Task: estimate the OFR2 result for YMg2 (P6/mmm).
Answer: V/N 25.5 Å³ per atom
Experiment gives YMg2 (P63/mmc) a volume of 25.47 Å³/atom (diffraction).

Task: estimate the SevenNet-l3i5 (machine-learned potential) result for Pt2Ru2TiHf3Sb4 (C2).
Answer: V/N 21.0 Å³ per atom

Task: estimate the rSCAN result for TlSe-type InTlTe2 (at 4.5 GPa).
Answer: calculated minimum direct band gap 0.599 eV

Q: What does PBEsol give for CdPb3Sn2S6 (Pm)?
A: The formation energy is -0.52 eV/atom.

Q: What does PBEsol give for χ-Co3W ((0001) in-plane biaxial strain of -2%)?
A: The DOS within ~0.2 eV of EF is 0.816 states/eV per atom, the spin polarisation near the Fermi level is 0.24 %, the maximum local spin moment is 0.265 μ_B, the total energy per atom referenced to zero strain is 19.23 meV atom⁻¹ and the mean in-plane stress σ∥ (positive = tensile) is -14.27 GPa.

Task: estimate the HSE12s result for GaAlInScN4 (Cm).
Answer: maximum zone-centre vibrational frequency of the computational cell 715.4 cm^-1

Q: What does WC give for CoMnZrGe (F-43m) ((001) in-plane biaxial strain of -1.5%)?
A: The calculated band gap is 0.00 eV.

Task: estimate the r2SCAN+D3(BJ) result for ZnSiN2 (R3m).
Answer: direction-averaged hole mass mh (harmonic mean) 0.691 m_0

Task: estimate the LDA+U result for HgZnMgCl6 (Cm).
Answer: mean clamped-ion dielectric constant 3.787 and polarization-averaged long-wavelength refractive index 1.946

Task: estimate the r2SCAN result for GeCu2O4 (Fddd) ((110) in-plane biaxial strain of +2%).
Answer: lowest zone-center optical phonon frequency (negative if imaginary) 107.2 cm^-1

Q: What does PBEsol give for HgNa2Rb2As2 (R-3m) (remark: doubtful)?
A: The mean clamped-ion dielectric constant is 5.710 and the polarization-averaged long-wavelength refractive index is 2.390.

Task: estimate the PET-OMat-S (machine-learned potential) result for Pb3O4 (Pbam) (+4.5% uniaxial strain parallel to [010]).
Answer: V/N 18.3 Å³ per atom
Measurements on unstrained Pb3O4 (P42/mbc) find a volume of 18.20 Å³/atom (293 K, diffraction).

Task: estimate the r2SCAN+rVV10 result for W3Te5S (Cm).
Answer: formation energy -0.21 eV/atom

Task: estimate the MACE-MPA-0 (machine-learned potential) result for BaSrPtI (P21/m).
Answer: V/N 36.5 Å³ per atom

Task: estimate the r2SCAN result for MoLaRa2O6 (Fm-3m) ((001) in-plane biaxial strain of -0.5%).
Answer: density ρ 7.968 g/cm^3, average nearest-neighbour interatomic distance 2.224 Å, shortest center-to-vertex distance in the O coordination polyhedron 1.961 Å, maximum distance from O to its first-shell neighbors 1.972 Å and strain component in the direction normal to (001) 0.296 %

Q: What does PET-OMat-S (machine-learned potential) give for In3WTi4 (P4/mmm)?
A: The G_Hill is 49.44 GPa, the modulus of elasticity (Hill average) is 127.8 GPa, the elastic stiffness c11 is 166.4 GPa, the elastic stiffness c12 is 80.76 GPa, the elastic stiffness c13 is 84.88 GPa and the elastic stiffness c33 is 110.9 GPa.

Task: estimate the PET-OMAD-S+D3(BJ) (machine-learned potential) result for BeLiKTe2 (P3m1) (remark: without LO-TO splitting).
Answer: highest Γ-point phonon frequency 477 cm^-1

Q: What does PBEsol give for ScGaInP3 (P63mc)?
A: The bulk elastic modulus is 70 GPa.

Task: estimate the HSE06 result for SrAg2Se2 (P-3m1).
Answer: Debye characteristic temperature from elastic data 211.4 K

Task: estimate the BEEF-vdW result for LuFr3F6 (I4/m).
Answer: V/N 26.6 Å³ per atom

Task: estimate the MACE-MPA-0+D3(BJ) (machine-learned potential) result for MgSrCs2I2Br4 (I4/mmm).
Answer: lowest zone-center optical phonon frequency (negative if imaginary) -28.65 cm^-1

Q: What does rVV10 give for Mn3LiS4F2 (P-3m1) (-2% uniaxial strain parallel to [11-20])?
A: The net magnetic moment μ is 1.19 Bohr magnetons per atom.

Q: What does HSE06 give for CN (Pnnm) (-4.5% biaxial strain in the (010) plane)?
A: The V/N is 5.7 Å³ per atom.

Q: What does PET-OMat-S (machine-learned potential) give for LiAu3Y4 (P4/mmm) ((001) in-plane biaxial strain of +1.2%)?
A: The V/N is 24.1 Å³ per atom.